Computed values

rock salt LaN | GGA-PBEsol | atomic volume: 18 Å³/atom [expt.: volume 18.62 Å³/atom (diffraction)]
HfPt3Si4 [Pm] | PET-OMat-S (machine-learned potential) (remark: without LO-TO splitting) | highest-frequency Γ mode without LO–TO splitting: 367 cm⁻¹
MnPdS2 [R-3m] | PBEsol+DMFT | maximum dynamically screened moment of a d shell in the paramagnetic state: 2.070 μ_B | largest instantaneous d-shell moment m_inst: 2.607 μ_B
O3ZnZr [Pnma] | B3PW91 | calculated bandgap: 5.2 eV
AsAu4K2P [C2], C2-ordered | vdW-DF-cx (remark: doubtful: it includes the strain energy of another functional's geometry) | total energy with respect to the I-4-ordered phase: 6.644 meV atom⁻¹
AlRu4Ti5 [P4/mmm] | GGA-PBEsol | mean density of states in a window of roughly ±0.2 eV centred on E_F: 0.496 states/eV per atom | G_VRH: 98.28 GPa | Hill Young's modulus E_H: 253.0 GPa | C11: 378.0 GPa | C12: 111.2 GPa | C13: 140.8 GPa
PbBi2O6 [P-31m] | PET-OMat-S (machine-learned potential) | lowest Γ-point phonon frequency excluding acoustic modes (imaginary reported as negative): 61.11 cm⁻¹
HfNiSi2 [Pmn21] | HISS+SOC | calculated bandgap: 0.0 eV